First-principles data

SnSiSSe3 (No. 11) / HSE06+D3 / computed band gap: 1.34 eV
GaTaO4 (No. 65) / HSE / computed band gap: 3.70 eV; vs experimental value: GaTaO4 (P2/c): band gap 4.61 eV (powder, diffuse reflectance)